First-principles data

[r2SCAN] Cs2BaCaZnSe4 [Cm], (010) in-plane biaxial strain of +3%, no out-of-plane cell relaxation (remark: without LO-TO splitting): ω_max(Γ) = 251 cm⁻¹
[r2SCAN] MgCd3S2Te2 [Cm] (remark: without LO-TO splitting): ω_max(Γ) = 332 cm⁻¹
[PBEsol] PbSn2Te3 [P-3m1] (remark: without LO-TO splitting): ω_max(Γ) = 132 cm⁻¹
[PBEsol] MgZrIrNi [F-43m] (remark: without LO-TO splitting): ω_max(Γ) = 304 cm⁻¹
[r2SCAN] MgHg3Se3Te [P3m1] (remark: without LO-TO splitting): ω_max(Γ) = 275 cm⁻¹
[PBEsol] Au5In [C2/m] (remark: without LO-TO splitting): ω_max(Γ) = 148 cm⁻¹
[PET-MAD-S 1.6 (machine-learned potential)] Mg5SSeTe3 [R3m] (remark: without LO-TO splitting): ω_max(Γ) = 370 cm⁻¹
[r2SCAN] Cd2HgTe3 [Imm2] (remark: without LO-TO splitting): ω_max(Γ) = 149 cm⁻¹
[PBEsol] RbLiZnF6 [P312], on the lattice of RbLiHgF6 (remark: without LO-TO splitting): ω_max(Γ) = 444 cm⁻¹
[MACE-MPA-0 (machine-learned potential)] Ga2AlBSb4 [P3m1], (0001) plane strained biaxially by -1% (remark: without LO-TO splitting): ω_max(Γ) = 450 cm⁻¹
[PBEsol] MnCo2Ge [Fm-3m], uniaxially strained by +0.8% along [111] (remark: without LO-TO splitting): ω_max(Γ) = 278 cm⁻¹
[PBEsol] fluorite-type AuIn2, uniaxially strained by -0.75% along [110] (remark: without LO-TO splitting): ω_max(Γ) = 121 cm⁻¹
[PET-OMat-S (machine-learned potential)] InHgBi2Sb2 [Pm] (remark: without LO-TO splitting): ω_max(Γ) = 126 cm⁻¹
[MACE-MPA-0 (machine-learned potential)] Nb3Co4Zn [R-3m] (remark: without LO-TO splitting): ω_max(Γ) = 230 cm⁻¹
[SevenNet-0+D3(BJ) (machine-learned potential)] In2Ga2S3Se [Cm], +2% biaxial strain in the (100) plane (remark: without LO-TO splitting): ω_max(Γ) = 299 cm⁻¹
[PBEsol] MgGa2GeN4 [Pmm2] (remark: without LO-TO splitting): ω_max(Γ) = 755 cm⁻¹
[PBEsol] Rb2AcBiS4 [P2/m], external pressure of 4 GPa (remark: without LO-TO splitting): ω_max(Γ) = 271 cm⁻¹
[PBEsol] gallia [Pbcn], (100) plane strained biaxially by +2% (remark: without LO-TO splitting): ω_max(Γ) = 678 cm⁻¹ [experimental value: unstrained Ga2O3 (monoclinic beta, C2/m): highest zone-centre phonon = 766.7 cm⁻¹ (single crystal, 300 K, Raman scattering)]
[HSE06] AuCu4 [I4/m] (remark: without LO-TO splitting): ω_max(Γ) = 195 cm⁻¹
[MACE-MPA-0 (machine-learned potential)] SnGe3Si6 [R3m], (0001) plane strained biaxially by +2.4% (remark: without LO-TO splitting): ω_max(Γ) = 399 cm⁻¹
[LDA] ScFe [Pm-3m] (remark: without LO-TO splitting): ω_max(Γ) = 245 cm⁻¹
[PET-MAD-S 1.6 (machine-learned potential)] ZrAl3-type Pd3In, (100) plane strained biaxially by -2% (remark: without LO-TO splitting): ω_max(Γ) = 209 cm⁻¹
[PBEsol] Mg4Al [Immm] (remark: without LO-TO splitting): ω_max(Γ) = 246 cm⁻¹
[r2SCAN] CsRb2Ir3S6 [Cm], +2% biaxial strain in the (001) plane (remark: without LO-TO splitting): ω_max(Γ) = 353 cm⁻¹
[BEEF-vdW] Nb2VMo [Fm-3m] (remark: without LO-TO splitting): ω_max(Γ) = 250 cm⁻¹
[r2SCAN] lanthanum copper oxytelluride [P4/nmm], constrained to the AcCuOTe lattice (remark: without LO-TO splitting): ω_max(Γ) = 386 cm⁻¹
[HSE06] NiAgIn4 [P4/mmm] (remark: without LO-TO splitting): ω_max(Γ) = 182 cm⁻¹
[HSE06] inverse Heusler Mn2FeAl (remark: doubtful; without LO-TO splitting): ω_max(Γ) = 277 cm⁻¹
[HISS] Sc3PtIn2 [P4/mmm] (remark: without LO-TO splitting): ω_max(Γ) = 256 cm⁻¹
[PBEsol] PdAg3N [Pm-3m] (remark: without LO-TO splitting): ω_max(Γ) = 579 cm⁻¹
[PBEsol] Ti2RuAl3 [P3m1] (remark: without LO-TO splitting): ω_max(Γ) = 349 cm⁻¹
[r2SCAN] Ni2AlSi2 [P-3m1] (remark: without LO-TO splitting): ω_max(Γ) = 415 cm⁻¹